First-principles data

| crystal | symmetry | case | experiment | method | remark | result |
|---|---|---|---|---|---|---|
| Ta5Nb3C2N2 | P3m1 | substitutional Sb on the Nb site (site 1 of 3), sublattice concentration 1/12 | - | r2SCAN+rVV10 | - | density of states within about 0.4 eV of the Fermi level 0.376 states/eV per atom |
| Pt2CuGa(100) slab | I4/mmm | film 9.9 angstroms in thickness | - | LDA | doubtful | density of states within about 0.2 eV of the Fermi level 0.400 states/eV per atom |
| SnS (tin(II) sulfide) | I4/m | - | SnS (Pnma): volume 24.19 Å³/atom (diffraction) | PET-OMAD-S (machine-learned potential) | - | volume 28.6 Å³ per atom |
| SrPb2Te3 | P-3m1 | neutral Sr antisite on the Pb site, 24 atoms per supercell, pure elements as reference | - | HSE06 | - | defect formation energy -2.97 eV |
| Mg2PtAg3O6 | - | (010) film, about 14 Å thick ({11-20} on the underlying hexagonal axes) | - | HSE06 | - | work function 5.35 eV |
| Y3FeAl3Sn2(10-10) slab | P-62m | film 18.6 angstroms in thickness | - | PBEsol | - | density of states within about 0.2 eV of the Fermi level 0.587 states/eV per atom |
| KAs | P212121 | (001) surface, 11.5 Å film | - | r2SCAN+D3(BJ) | - | calculated band gap 1.18 eV |
| Ga3AlN2P2 | Amm2 | neutral P antisite on the Al site, 32 atoms per supercell, pure elements as reference | - | PET-OMat-S (machine-learned potential) | - | defect formation energy 2.48 eV |
| SrH12O6Cl2 | P321 | Br substituting for Cl, 1 in 4 | - | HSE06 | - | substitution energy 0.38 eV |
| Ni2AgSn4 | R-3m | - | - | PET-OMat-S (machine-learned potential) | - | elastic constant C44 33.52 GPa; Poisson's ratio (Hill average) 0.312; longitudinal speed of sound in a polycrystal 3.792 km/s; transverse speed of sound in a polycrystal 1.981 km/s; elastic Debye temperature 241.0 K |
| Sc4As3Te | P63/mmc | - | - | HSE06 | - | density of states within about 0.4 eV of the Fermi level 0.244 states/eV per atom |
| Co2Ni3(0001) slab | R-3m | film 10.0 angstroms in thickness | - | r2SCAN | - | density of states within about 0.2 eV of the Fermi level 0.943 states/eV per atom; spin polarisation near the Fermi level -69.49 %; largest spin moment on one atom 1.948 μB |
| Rb4Li4SeSTe2 | I4mm | - | - | vdW-DF-cx | - | volume 28.3 Å³ per atom |
| Hf4AlP | I422 | substitutional Ti on the Hf site, sublattice concentration 1/16 | - | PBEsol | - | density of states within about 0.4 eV of the Fermi level 0.519 states/eV per atom |
| RhCo2Al4 | R-3m | - | - | HSE12 | - | density of states within about 0.2 eV of the Fermi level 0.456 states/eV per atom |
| Pt2Cu5Ge | Pbam | substitutional Pd on the Pt site, sublattice concentration 1/8 | - | PBEsol | - | density of states within about 0.4 eV of the Fermi level 0.327 states/eV per atom |